First-principles data

We ran r²SCAN and r²SCAN+rVV10 on AgCd<sub>2</sub>GaSe<sub>4</sub> in I-42m and found that its high-frequency dielectric constant is 7.06, its ε<sub>ionic</sub> is 3.12, its refractive index is 2.66, its refractive index anisotropy (Δn) is 0.017, its sub-gap reflectivity R is 0.205 and its optical polarizability is 33.7 Å³ per formula unit.
When LuRuO<sub>4</sub> in P2<sub>1</sub>/c is calculated with HSE06 hybrid DFT, the high-frequency dielectric constant is 7.29, the refractive index is 2.70, the refractive index anisotropy (Δn) is 0.278, the sub-gap reflectivity R is 0.211 and the optical polarizability is 11.3 Å³ per formula unit.
We ran r²SCAN+U and HSE06 on beta-LiVO(AsO<sub>4</sub>) and found that its high-frequency dielectric constant is 3.51, its ε<sub>ionic</sub> is 6.43, its refractive index is 1.87, its refractive index anisotropy (Δn) is 0.123, its sub-gap reflectivity R is 0.093 and its optical polarizability is 9.88 Å³ per formula unit.
We ran r²SCAN and HSE06 on α-AgF<sub>2</sub> and found that its high-frequency dielectric constant is 3.77, its ε<sub>ionic</sub> is 3.84, its refractive index is 1.94, its refractive index anisotropy (Δn) is 0.518, its sub-gap reflectivity R is 0.103 and its optical polarizability is 4.80 Å³ per formula unit.
We ran r²SCAN and r²SCAN+rVV10 on Ca<sub>4</sub>As<sub>2</sub>Te in Fd-3m and found that its high-frequency dielectric constant is 5.17, its ε<sub>ionic</sub> is 3.80, its refractive index is 2.27, its refractive index anisotropy (Δn) is 0.000, its sub-gap reflectivity R is 0.151 and its optical polarizability is 33.8 Å³ per formula unit.
When BaCa<sub>3</sub>F<sub>8</sub> in Pm-3m is calculated with r2SCAN meta-GGA, the high-frequency dielectric constant is 2.23, the ε<sub>ionic</sub> is 6.06, the refractive index is 1.49, the refractive index anisotropy (Δn) is 0.000, the sub-gap reflectivity R is 0.039 and the optical polarizability is 12.5 Å³ per formula unit.
Experiment gives Sr3Ti2O7 (I4/mmm) an electronic permittivity of 4.7 (powder, infrared reflectivity fit). When n = 2 Ruddlesden–Popper Sr<sub>3</sub>Ti<sub>2</sub>O<sub>7</sub> is calculated with r2SCAN meta-GGA, the high-frequency dielectric constant is 4.91, the ε<sub>ionic</sub> is 128, the refractive index is 2.22, the refractive index anisotropy (Δn) is 0.046, the sub-gap reflectivity R is 0.143 and the optical polarizability is 20.9 Å³ per formula unit.
In the lab, CuB2O4 (I-42d) shows a refractive index of 1.75 (at 589 nm) and a size of the birefringence of 0.0031 (at 800 nm, 293 K, static birefringence at the 1.55 eV probe energy). We ran r²SCAN and HSE06 on santarosaite (copper(II) metaborate) and found that its high-frequency dielectric constant is 3.15, its ε<sub>ionic</sub> is 2.72, its refractive index is 1.77, its refractive index anisotropy (Δn) is 0.023, its sub-gap reflectivity R is 0.078 and its optical polarizability is 6.16 Å³ per formula unit.
When K3Gd(BH4)6 in P21/c is calculated with HSE06 hybrid DFT, the high-frequency dielectric constant is 2.51, the refractive index is 1.59, the refractive index anisotropy (Δn) is 0.009, the sub-gap reflectivity R is 0.051 and the optical polarizability is 28.7 Å³ per formula unit.
When KHgSbS<sub>3</sub> in C2/c is calculated with HSE06 hybrid DFT, the high-frequency dielectric constant is 5.65, the refractive index is 2.38, the refractive index anisotropy (Δn) is 0.120, the sub-gap reflectivity R is 0.166 and the optical polarizability is 23.0 Å³ per formula unit.
When Tl<sub>4</sub>V<sub>2</sub>O<sub>7</sub> in P-3m1 is calculated with r2SCAN meta-GGA, the high-frequency dielectric constant is 5.00, the ε<sub>ionic</sub> is 19.6, the refractive index is 2.24, the refractive index anisotropy (Δn) is 0.155, the sub-gap reflectivity R is 0.146 and the optical polarizability is 32.4 Å³ per formula unit.
We ran HSE06 hybrid DFT on Cd<sub>4</sub>Be<sub>3</sub>Si<sub>3</sub>O<sub>12</sub>Te in P-43n and found that its high-frequency dielectric constant is 3.27, its refractive index is 1.81, its refractive index anisotropy (Δn) is 0.000, its sub-gap reflectivity R is 0.083 and its optical polarizability is 32.6 Å³ per formula unit.